Simulation summary

r2SCAN with independent particles and HSE06's gap, at long wavelengths gives monoclinic rubidium beryllium fluoride RbBe<sub>2</sub>F<sub>5</sub> (C2, #5) (gap: HSE06, wavelength: 589, thickness: 500) a long-wave refractive index by independent particles of 1.33 and a long-wave birefringence by independent particles of 0.005. Experimentally, RbBe2F5 (phase not stated) has a refractive index of 1.332 (mean index).

r2SCAN, for the best-conducting or the mean polarisation gives orthorhombic CaPtGa intermetallic (Pnma, #62) an energy of the lowest plasmon for the best-conducting or the mean polarisation of 12.96 eV.

r2SCAN predicts that monoclinic scandium rhodium boride ScRh<sub>3</sub>B<sub>2</sub> (Cm, #8) has a calculated band gap of 0.00 eV.

anisotropic Eliashberg theory in r2SCAN gives orthorhombic lithium nitride LiN (Immm, #71) a superconducting temperature by anisotropic Eliashberg theory in r2SCAN of 0.0 K.

r2SCAN predicts that monoclinic tin tungsten oxide SnWO<sub>4</sub> (Cc, #9) has a volume of 16.0 Å³/atom. Experimentally, SnWO4 (Pnna) has a volume of 13.65 Å³/atom (diffraction).

r2SCAN gives orthorhombic Li<sub>3</sub>Cu<sub>2</sub>SbO<sub>6</sub> (Fddd, #70) a largest atomic moment of 0.62 μB, a magnetisation of 0.00 T and a lead of parallel spins over the best other order of -70 meV per magnetic atom.

r2SCAN, for the best-conducting or the mean polarisation gives ZrCu5 (F-43m) an energy of the lowest plasmon for the best-conducting or the mean polarisation of 9.95 eV.

r2SCAN+rVV10 predicts that rhombohedral lithium zinc silicide Li<sub>4</sub>ZnSi<sub>2</sub> (R-3m, #166) (wavelength: 633, thickness: 10) has a redness a* of -1, a yellowness b* of -10, a chroma C* of 10, a share of sunlight that a flat surface absorbs of 60 %, a transmittance of daylight through a film 10 nm thick of 41 % and a width of the hyperbolic range of photon energy of 0.50 eV.

DD-r2SCANH with spin-orbit coupling gives rhombohedral cesium mercury phosphide Cs<sub>4</sub>HgP<sub>2</sub> (R-3m, #166) a calculated band gap of 2.02 eV.

r2SCAN+rVV10 predicts that Ba2Cd2As3 (C2/m) has a hole mass in the heaviest direction of 6.40 mₑ, a holes' distance to the next band at their edge of 0.58 eV, an electrons' least distance to the next band, among the states near their edge of 0.42 eV, a holes' least distance to the next band, among the states near their edge of 0.39 eV, a mean mass of the heavier carrier of 0.42 mₑ and a contrast between the electrons' and the holes' directions of 4.2.

r2SCAN+rVV10 gives trigonal BaSrNH (P3m1, #156) a change of the mean refractive index with pressure of 25.62 10⁻³ per GPa, a largest stress-optic coefficient of 49.25 per TPa, a largest acousto-optic figure of merit for longitudinal sound of 45.64 10⁻¹⁵ s³/kg and a largest Brillouin figure n⁷p²/ρv of 1514 10⁻⁹ m² s/kg.

r2SCAN gives hexagonal lithium palladium silicide Li<sub>2</sub>PdSi<sub>3</sub> (P6<sub>3</sub>/mmc, #194) a highest vibration at Γ, without the longitudinal shift of 491 cm⁻¹, a lowest optical vibration of 142 cm⁻¹ and a root-mean-square frequency of the vibrations of 264 cm⁻¹.